Crystal & Space group & Functional & Remark & ΔEf [eV per atom] & experiment \\
\hline
Pb4SnTe5 & Immm & r2SCAN+SOC & doubtful: it includes the strain energy of another functional's geometry & -0.38 & - \\
W2Mo2SeS7 & P1 & r2SCAN+D3(BJ) & - & -0.99 & - \\
LaCoIn5 & P4/mmm & DFT-r2SCAN & - & -0.33 & - \\
Cd2HgSSe2 & Cmc21 & DFT-r2SCAN & - & -0.59 & - \\
W4MoC4 & I4/m & PET-MAD-S 1.6 (machine-learned potential) & - & 0.08 & - \\
Ti4IrZn3 & P4/mmm & DFT-PBEsol & - & -0.37 & - \\
RbKAgAs & P21/m & DFT-r2SCAN & - & -0.49 & - \\
TiRu & Cmmm & optB88-vdW & doubtful: it includes the strain energy of another functional's geometry & -0.42 & TiRu (Pm-3m): formation enthalpy -154 kJ/mol (by calorimetry) \\
ThIn2F6 & P-62m & SCAN+rVV10 & - & -3.26 & - \\
Zr2Ta2Au & I4/mmm & DFT (LDA) & - & -0.25 & - \\
Y6Sb3AsSe2 & C2 & PET-OMat-S (machine-learned potential) & - & -1.45 & - \\
La2BiAs & R-3m & DFT-PBEsol & - & -1.28 & - \\